Simulation summary

## Ta2WS4Te2 (space group P3m1)
rev-vdW-DF2 results
heat of formation: -0.79 eV/atom

## Si1 Sn1 Ta1 Zr1 (space group P3m1, No. 156)
PBEsol results
heat of formation: -0.36 eV/atom

## ordered Cd0.6Mg0.4Te (space group R3m, No. 160), +1.6% isotropic strain within the (0001) plane
r2SCAN results
cell parameter a: 4.686 angstrom
cell length c: 55.69 angstrom
crystal density: 4.816 g/cm³
mean NN distance: 2.826 angstrom
minimum first-shell distance around Te: 2.797 angstrom
maximum first-shell bond length around tellurium: 2.857 angstrom

## Co3 W1 (space group P4/mmm, No. 123)
MACE-MPA-0 (machine-learned potential) results
cell volume per atom: 12.1 Å³ per atom
experiment: Co3 W1 (P63/mmc): volume 11.69 Å³/atom (diffraction)

## Ni1 Pt5 (space group P4/mmm, No. 123)
PBEsol results
remark: doubtful
magnetocrystalline anisotropy energy (MAE, easy axis positive): -0.009 meV per atom
MCA energy density (+ easy axis, − easy plane): -0.107 MJ/m³

## C14H12N2S4 (space group P-1), at 2 GPa
HSE06+D3 results
cell volume per atom: 10.2 Å³ per atom

## Cd2 S1 Se3 Sn1 (space group Cm, No. 8), +2.4% uniaxial strain parallel to [001]
r2SCAN results
cell volume per atom: 29.4 Å³ per atom

## Br8 C5 F4 N2 O1 (space group C2/c, No. 15)
LDA results
remark: doubtful: it includes the strain energy of another functional's geometry
heat of formation: -0.13 eV/atom

## SrB6 (space group Pm-3m)
r2SCAN results
lowest zone-center optical phonon frequency (negative if imaginary): 171.3 1/cm

## VRu3 (space group P63/mmc), +1.8% shear strain between [0001] and [11-20]
PBEsol results
calculated E_gap: 0.00 eV

## VMnIrNi (space group Pmmm)
r2SCAN results
remark: doubtful
average DOS within approximately ±0.2 eV of the Fermi level: 0.780 states/eV per atom
average Fermi velocity: 3.203 10⁵ m/s
electron spin polarization in an energy window around EF: -40.21 %
GH: 95.16 GPa
E_Hill: 245.6 GPa
largest atomic spin magnetic moment: 3.415 μB

## Ag3 Al1 (space group Pm-3m, No. 221)
LDA results
average DOS within approximately ±0.2 eV of the Fermi level: 0.285 states/eV per atom
average Fermi velocity: 12.18 10⁵ m/s

## Ni2 Se6 V1 (space group C2/m, No. 12), keeping the VNi2Te6 lattice
HSE12s results
remark: doubtful: the cells may be in different spin or electronic states, so their differences needn't come from the stated change
magnetic moment: 0.11 μB/atom

## Al1 Fe1 O3 (space group R-3c, No. 167)
rigid-ion Morse (force field) results
cell volume per atom: 9.4 Å³ per atom
experiment: Al1 Fe1 O3 (Pna21): volume 9.85 Å³/atom (298 K, diffraction)

## Al2 Mn1 Pb1 (space group P6_3/mmc, No. 194)
PBEsol results
cell volume per atom: 17.1 Å³ per atom

## Al1 Mn1 Sn1 (space group P4/nmm, No. 129)
PBEsol results
remark: doubtful
electron spin polarization in an energy window around EF: -21.41 %

## Cd2 S2 Te1 Zn1 (space group P3m1, No. 156), +1.5% uniaxial strain parallel to [1-100]
r2SCAN results
cell volume per atom: 26.6 Å³ per atom

## C10H8BI2N2 (space group P-1, No. 2)
rVV10 results
crystal density: 2.398 g/cm³
mean NN distance: 1.266 angstrom
cell parameter a: 7.561 angstrom
b-axis lattice constant: 9.034 angstrom
cell length c: 9.853 angstrom
average distance from the I site to its first coordination shell: 2.332 angstrom

## ordered CoGa0.75Al0.25 (space group R-3m, No. 166)
PBEsol results
cell volume per atom: 11.4 Å³ per atom

## Cu2 Nb1 Rh2 W1 (space group Imm2, No. 44)
r²SCAN+rVV10 results
average DOS within approximately ±0.2 eV of the Fermi level: 0.958 states/eV per atom

## Al15 Ge5 La3 O37 (space group Cc, No. 9)
MACE-MPA-0 (machine-learned potential) results
lowest zone-center optical phonon frequency (negative if imaginary): 41.32 1/cm

## Fe5Mn3 (space group I4/mmm)
PBEsol results
c13: 215.1 GPa
c33: 316.6 GPa
c44: 170.7 GPa
largest atomic spin magnetic moment: 2.124 μB
Hill-averaged Poisson ratio: 0.314
longitudinal sound velocity vl (polycrystalline): 6.714 km s⁻¹

## Mo3 S4 Se2 (space group Cm, No. 8), -1.5% isotropic strain within the (001) plane
HSE06+D3 results
calculated direct band gap: 1.900 eV
energy relative to the unstrained structure: 3.786 meV per atom
average in-plane stress (σxx + σyy)/2 (tensile > 0): -2.114 GPa

## Ba1 Rh1 Si1 (space group P2_13, No. 198)
PET-OMat-S (machine-learned potential) results
heat of formation: -0.64 eV/atom

## PtAgRu6 (space group P4/mmm)
r2SCAN results
calculated E_gap: 0.00 eV

## Mo5 Nb1 (space group Cmmm, No. 65)
PBEsol results
average DOS within approximately ±0.2 eV of the Fermi level: 0.541 states/eV per atom
GH: 114.6 GPa
E_Hill: 300.2 GPa
Hill-averaged Poisson ratio: 0.310
longitudinal sound velocity vl (polycrystalline): 6.406 km s⁻¹
polycrystalline transverse sound velocity: 3.364 km s⁻¹

## Ni3Se4 (trinickel tetraselenide) (space group C2/m, No. 12), keeping the Pd3Se4 lattice
r²SCAN+rVV10 results
calculated E_gap: 0.00 eV
experiment: unstrained Ni3Se4 (C2/m): band gap 0 eV (metallic, no gap)

## La2 Sb1 Sn1 Y1 (space group Pmc2_1, No. 26)
PET-MAD-S 1.6 (machine-learned potential) results
incompressibility: 51 GPa

## MnPtNi2 (space group P4/mmm)
HSE03 results
remark: doubtful
magnetic moment: 1.44 μB/atom

## Sc2GeBr2 (space group R-3m)
r²SCAN+D3(BJ) results
cell volume per atom: 24.5 Å³ per atom

## ordered Cd0.125Hg0.875Te (space group C2/m, No. 12), under 2 GPa pressure
v2-sregTM results
average DOS within approximately ±0.4 eV of the Fermi level: 0.464 states/eV per atom

## Y2CoIn8 (space group P4/mmm)
PBEsol results
calculated E_gap: 0.00 eV
experiment: band gap 0 eV (a metal, no gap)